PBE gives hafnium iron boride (HfFe₃B₂) (space group P6/mmm) (spin-restricted) a volume of 10 Å³ per atom.
an independent-particle absorption spectrum (r2SCAN+rVV10, shifted to HSE06's gap) predicts that HfSe₂S (space group P2₁/m) (gap: HSE06, wavelength: 589, thickness: 500) has a theoretical height of the onset of absorption above the band gap of 0.51 eV, a refractive index at 589 nm of 3.50 and a birefringence at 589 nm of 1.381.
r2SCAN+rVV10 gives ScSbTe (space group P4/nmm) a shear modulus of 35 GPa and a Young's modulus of 89 GPa.
r2SCAN+rVV10 predicts that BaBe(OH)4 (space group P-1) has a theoretical band gap of 5.4 eV.
PBE predicts that HfRbNF₂ (space group I4/mmm) has a magnetic moment of 0.0 μB per atom.
HSE06 predicts that K2TiO3 (space group Cmcm) has a volume of 16 Å³ per atom.
PBE predicts that Cs4SrSb2 (space group R-3m) has a magnetic moment of 0.0 μB per atom.
r²SCAN predicts that potassium iron oxide (K₃FeO₂) (space group P4₁2₁2) has a density of 2.56 g/cm³, an energy above competing phases of 36 meV/atom and a cohesive energy of 3.39 eV/atom.
r²SCAN gives U₄BC₃ (space group C2/m) a volume of 15 Å³ per atom.
HSE06 predicts that strontium beryllium cadmium arsenide (SrBe₄CdAs₄) (space group P3̄m1) has a theoretical band gap of 0.7 eV.
r²SCAN gives intermetallic Hf₂NiGa₈ (space group P4/mmm) a formation energy of -0.4 eV per atom.
r²SCAN predicts that K2FeAu(CN)4 (space group P2/m) has a density of 3.02 g/cm³, an energy above competing phases of 281 meV/atom and a cohesive energy of 4.94 eV/atom.
r²SCAN gives intermetallic Na₂PtHgBi₂ (space group I4̄2d) (spin-restricted) a volume of 26 Å³ per atom.
r²SCAN gives EuCo2As2 (space group I4/mmm) a size of the spin polarisation at Fermi level of 27 %.
r²SCAN predicts that BeZr₂SiS (space group P6̄m2) has a formation energy of -1.2 eV per atom.
r²SCAN predicts that intermetallic Ru₂WIn (space group Fm3̄m) has a density of 13.36 g/cm³, a cohesive energy of 5.65 eV/atom and a states at Fermi level of 0.794 per eV per atom.
r²SCAN predicts that intermetallic ScNi₄Al₈ (space group I4/mmm) has a volume of 14 Å³ per atom.
r²SCAN predicts that intermetallic CoNiGa₂ (space group P4/mmm) has a density of 9.02 g/cm³, an energy above competing phases of 35 meV/atom, a cohesive energy of 4.04 eV/atom and a states at Fermi level of 0.35 per eV per atom.
r²SCAN gives potassium phosphide (K₃P) (space group P3̄c1) a density of 1.76 g/cm³, an energy above competing phases of -48 meV/atom and a cohesive energy of 1.84 eV/atom.
PBE predicts that Th3P4-type La₃Se₄ has a magnetic moment of 0.0 μB per atom.
r2SCAN+U predicts that cobalt manganese fluoride (CoMnF₄) (space group P2/m) has a density of 4.28 g/cm³ and an energy above competing phases of 63 meV/atom.
HSEsol gives ICl (space group P2₁/c) a theoretical band gap of 2.9 eV.
r2SCAN+rVV10 gives strontium gadolinium gold antimonide (SrGdAu₂Sb₂) (space group P6₃/mmc) a theoretical band gap of 0.0 eV.
r²SCAN gives Na₂GeVO₅ (space group P4/nmm) (bands: r2scan) a width W of the frontier d bands of 0.30 eV, a strongest hopping in the frontier d bands of 0.023 eV and a spread of the frontier d orbitals' levels of 0.00 eV.
r2SCAN+rVV10 gives AlPO₄ (space group P3̄) a volume of 25 Å³ per atom. In experiments on AlPO4 (P3121), the volume is 12.89 Å³/atom (diffraction).
the Bethe-Salpeter equation (on r2SCAN's bands) gives WOBr4 (space group I4) (gap: HSE06) a binding energy of the lowest singlet exciton by the Bethe-Salpeter equation of 0.332 eV, a height of the first bright exciton above the lowest singlet of 0.000 meV, a total oscillator strength of the first bright exciton of 1.91 per nm³, a best-polarised oscillator strength of the first bright exciton of 2.9 per nm³ and a height of the lowest singlet exciton above the lowest triplet of 611.0 meV.
r²SCAN predicts that intermetallic MnFeSn₄ (space group P4/nbm) has a density of 8.08 g/cm³, an energy above competing phases of 83 meV/atom, a cohesive energy of 3.42 eV/atom and a states at Fermi level of 0.48 per eV per atom.
a study of an altermagnet's splitting in HSE06 (with r2SCAN's k-mesh correction) predicts that sodium molybdenum fluoride (NaMoF₄) (space group I4₁md) has a mean altermagnetic splitting in HSE06 of 0.017 eV.
r2SCAN+rVV10 predicts that FeO₃H₃ (space group R3c) has a largest atomic moment of 3.89 μB, a magnetisation of 0.00 T and a lead of parallel spins over the best other order of -230 meV per magnetic atom.
r²SCAN predicts that SrTh2O4(O2) (space group P63/mmc) has an electronic permittivity of 4.04, a lowest optical vibration at Γ of 38 cm⁻¹ and a highest vibration at Γ, with the longitudinal shift of 877 cm⁻¹.
r2SCAN+U gives manganese palladium fluoride (MnPdF₄) (space group P2) a volume of 13 Å³ per atom.
r²SCAN predicts that CuLi₂SiO₄ (space group I4̄2m) has a magnetic moment of 0.0 μB per atom.